DFT results

| formula | space group | lab value | method | calculated E_gap [eV] |
|---|---|---|---|---|
| Sr3Sc2Bi4 | C2/m, monoclinic | - | HSE | 0.00 |
| Hg3ZrS2Cl6 | P-3m1, trigonal | - | HSE | 3.93 |
| Y6WO12 | R-3 | - | GW (G₀W₀@r²SCAN) | 5.20 |
| SnSiF6 | C2/c, monoclinic | - | HSE | 6.38 |
| PtTiS4 | C2/m | - | HSE | 1.13 |
| CuTi2Se4 | Fd-3m, cubic | - | HSE | 0.00 |
| NbAl | P4/mmm | - | r²SCAN | 0.00 |
| C12H10Cl2N2 | P2_1/c, monoclinic | - | HSE | 4.03 |
| CuCr2O5 | C2/c, monoclinic | - | HSE | 1.67 |
| BaSn2Te3 | Pmc2_1, orthorhombic | - | r²SCAN+rVV10 | 0.74 |
| CsBeUSe3 | Cmcm, orthorhombic | - | HSE | 1.09 |
| cobalt blue (CoAl2O4) | - | CoAl2O4 (Fd-3m): band gap = 3.9 eV (powder, nanostructure, diffuse reflectance) | GW (G₀W₀@r²SCAN) | 5.03 |